DFT results

r2SCAN run on thiospinel CuTi₂S₄ finished: atomic volume = 17.8 Å³ per atom [expt.: volume 17.89 Å³/atom (293 K, diffraction)]
r2SCAN run on YZnGa (P-3m1) finished: atomic volume = 20.1 Å³ per atom
r2SCAN+rVV10 run on monoclinic Na₂TlBS₃ (Cm, no. 8) finished: atomic volume = 21.5 Å³ per atom
r2SCAN+rVV10 run on rhombohedral YPtI (R3̄m, no. 166) finished: atomic volume = 29.2 Å³ per atom
PBEsol run on hexagonal NbCoP₂ (P6̄m2, no. 187) finished: atomic volume = 13.5 Å³ per atom
r2SCAN+rVV10 run on hexagonal Y₃IrI₃ (P6₃/mcm, no. 193) finished: atomic volume = 34.5 Å³ per atom
r2SCAN+rVV10 run on hexagonal La₂IBr (P6̄m2, no. 187) finished: atomic volume = 30.4 Å³ per atom
r2SCAN run on tetragonal Tl₂CdSnSe₄ (I4̄2m, no. 121) finished: atomic volume = 28.9 Å³ per atom
r2SCAN run on LiLaSn (F-43m) finished: atomic volume = 27.0 Å³ per atom
r2SCAN run on hexagonal Mg₂Ir₃Zn (P6₃/mmc, no. 194) finished: atomic volume = 16.0 Å³ per atom
PBE run on LiTi2Si2 (Immm) finished: atomic volume = 14.8 Å³ per atom
r2SCAN run on rhombohedral Tl₃TmU₃O₁₂ (R3̄m, no. 166) finished: atomic volume = 16.3 Å³ per atom
r2SCAN+U run on cubic Cs₂NiVI₆ (Fm3̄m, no. 225) finished: atomic volume = 37.8 Å³ per atom
r2SCAN+rVV10 run on trigonal RaCd₂As₂ (P3̄m1, no. 164) finished: atomic volume = 28.3 Å³ per atom
r2SCAN run on monoclinic LiAlMo₂O₈ (P2, no. 3) finished: atomic volume = 10.2 Å³ per atom [expt.: LiAlMo2O8 (P-1): volume 12.83 Å³/atom (diffraction)]
r2SCAN run on orthorhombic MoPtSi (Pnma, no. 62) finished: atomic volume = 14.4 Å³ per atom
PBEsol run on trigonal CaAl₂Si₂ (P3̄m1, no. 164) finished: atomic volume = 20.6 Å³ per atom [expt.: volume 21.11 Å³/atom (diffraction)]
r2SCAN+rVV10 run on Li2CeBr4Cl2 (C2/m) finished: atomic volume = 27.2 Å³ per atom
r2SCAN run on hexagonal YbCuAs (P6₃/mmc, no. 194) finished: atomic volume = 19.0 Å³ per atom
PBEsol run on hexagonal Li₂PtNbO₂ (P6̄m2, no. 187) finished: atomic volume = 10.9 Å³ per atom
r2SCAN+rVV10 run on triclinic SrS₃O₁₀ (P1, no. 1) finished: atomic volume = 14.7 Å³ per atom
r2SCAN run on orthorhombic K₂TeSe₂ (Imm2, no. 44) finished: atomic volume = 31.7 Å³ per atom
optB86b-vdW run on monoclinic Ta₂PdS₆ (C2/m, no. 12) finished: atomic volume = 19.4 Å³ per atom [expt.: volume 19.25 Å³/atom (diffraction)]
r2SCAN run on MgAu2Sn2 (P-4m2) finished: atomic volume = 25.5 Å³ per atom